Simulation summary

Within TM, Si4GeC3 (P-43m) is found to have a density of states within about 0.4 eV of the Fermi level of 0.188 states/eV per atom and an energy of mixing from SiC and SiGe in the F-43m structure of 395.3 meV/atom.
Within DFT (r2SCAN), Ti6NbV2Zn3 (Cmmm) is found to have a density of states within about 0.4 eV of the Fermi level of 1.296 states/eV per atom, a highest zone-centre vibration of the computed cell of 270.3 cm⁻¹ and an energy of mixing from Ti2VZn and Ti2NbZn in the P4/mmm structure of 9.627 meV/atom.
Co1 Si1 Ti1 (P4/nmm) was studied in hybrid DFT (HSE06), where its density of states within about 0.4 eV of the Fermi level equals 0.475 states/eV per atom and its highest zone-centre vibration of the computed cell equals 438.7 cm⁻¹.
Ge3 Hg4 Si1 Te4 (P3m1) (-2.25% biaxial strain in the (0001) plane) was studied in DFT (r2SCAN), where its density of states within about 0.4 eV of the Fermi level equals 0.217 states/eV per atom and its mean in-plane stress, positive in tension equals -0.666 GPa.
Nb1 Rh1 Sb1 (F-43m) was studied in DFT (PBEsol), where its density of states within about 0.4 eV of the Fermi level equals 1.089 states/eV per atom, its spin polarisation near the Fermi level equals 20.09 % and its largest spin moment on one atom equals 0.475 μB.
Sc2NO (C2/m) was studied in hybrid DFT (HSE06), where its density of states within about 0.4 eV of the Fermi level equals 0.226 states/eV per atom.
Al3 Cd3 O2 S1 Sb3 (Cm) was studied in PBEsol+D3(BJ), where its density of states within about 0.4 eV of the Fermi level equals 0.139 states/eV per atom.
Within hybrid DFT (HSE06), C1 N5 Nb6 (R32) is found to have a density of states within about 0.4 eV of the Fermi level of 0.278 states/eV per atom.
L10 FePt was studied in PBEsol+SOC, where its density of states within about 0.4 eV of the Fermi level equals 0.809 states/eV per atom, its largest spin moment on one atom equals 2.814 μB and its largest orbital moment on one atom, in size equals 0.063 μB. In experiments on it, the ordered moment is 2.8 μB (for Fe, by neutron diffraction, on a bulk sample).
Within r2SCAN+rVV10, Al (Fm-3m) (remark: doubtful) is found to have a density of states within about 0.4 eV of the Fermi level of 0.349 states/eV per atom.
Within hybrid DFT (HSE06), Al2NP (Pmm2) is found to have a density of states within about 0.4 eV of the Fermi level of 0.021 states/eV per atom.
Ag1 Au1 Ca1 Mg1 (Cm) was studied in r2SCAN+D3(BJ), where its density of states within about 0.4 eV of the Fermi level equals 0.434 states/eV per atom.
Within optB86b-vdW, Ga3 Ge4 In1 Pt4 (P-43m) is found to have a density of states within about 0.4 eV of the Fermi level of 0.325 states/eV per atom.
C6 Hf1 Ta2 V3 (P4/mmm) was studied in optPBE-vdW, where its density of states within about 0.4 eV of the Fermi level equals 0.530 states/eV per atom.
Ga2Al4N3As3 (Pmm2) was studied in EV93, where its density of states within about 0.4 eV of the Fermi level equals 0.066 states/eV per atom.
Within DFT (PBEsol), Al4 Co3 Sc1 (Im-3m) is found to have a density of states within about 0.4 eV of the Fermi level of 0.903 states/eV per atom, a spin polarisation near the Fermi level of 1.62 %, a shear modulus (Hill average) of 50.45 GPa, a Young's modulus (Hill average) of 135.2 GPa, a highest zone-centre vibration of the computed cell of 491.5 cm⁻¹ and a largest spin moment on one atom of 0.212 μB.